Simulation summary

Heusler Ni2MnGe (at 3 gigapascals) was studied in r²SCAN, where its magnetic moment equals 1.07 μB per atom. Within r²SCAN, intermetallic NbCoCu [Imma, no. 74] (biaxial ε_∥ = +0.8%, (001) plane) is found to have a magnetic moment of 0.57 μB per atom. Within GGA-PBE, WC-type vanadium(IV) carbide is found to have a magnetic moment of 0.32 μB per atom. Experimentally, unstrained CuFe (alloy, Fm-3m) has a saturation moment per atom of 1.162 μB (0 K, saturation magnetization). intermetallic CuFe [P-6m2, no. 187] (biaxial ε_∥ = -3%, (10-10) plane) was studied in GGA-PBE, where its magnetic moment equals 1.24 μB per atom. Within GGA-PBE, intermetallic RuIr2Co [C2/m, no. 12] (biaxial ε_∥ = +0.8%, (001) plane) is found to have a magnetic moment of 0.36 μB per atom. CoZnCr4O8 [F-43m] was studied in r²SCAN, where its magnetic moment equals 0.64 μB per atom. Within r²SCAN, Mn3PtCu2Sb3 [P3m1] is found to have a magnetic moment of 1.51 μB per atom. Within GGA-PBEsol, the cadmium chromium selenide CdCrSe2 [R3m, no. 160] (under uniaxial strain of -2% in the [11-20] direction) is found to have a magnetic moment of 1.00 μB per atom. Ba2VNbO6 [P4/mmm] (+1.5% uniaxial strain along [001]) was studied in GGA-PBEsol, where its magnetic moment equals 0.16 μB per atom. the chromium manganese aluminum nitride CrMn2AlN [P4/mmm, no. 123] (in the unit cell of CrMn2GaN) was studied in DFT-LDA, where its magnetic moment equals 0.41 μB per atom. the zirconium vanadium ruthenium silicide Zr2VRu3Si3 [Amm2, no. 38] ((001) in-plane biaxial strain of +2%, no out-of-plane cell relaxation) was studied in BLYP, where its magnetic moment equals 0.14 μB per atom. Within GGA-PBEsol, MnSbSe2I [C2/m, no. 12] (spins antiparallel between neighbouring (001) planes) is found to have a magnetic moment of 0.00 μB per atom. Within r²SCAN, intermetallic Mn2Co3Ni3 [Pmm2, no. 25] (sheared by +2.25% between the [100] and [001] axes) is found to have a magnetic moment of 1.71 μB per atom. WMoCo6 [P-6m2] (at 5 GPa) was studied in GGA-PBEsol, where its magnetic moment equals 0.17 μB per atom. NiPd [R-3m] was studied in r²SCAN, where its magnetic moment equals 0.57 μB per atom. Experiment gives Ni (Fm-3m) a saturation moment per atom of 0.606 μB (at absolute zero). Within r²SCAN, fcc nickel is found to have a magnetic moment of 0.71 μB per atom.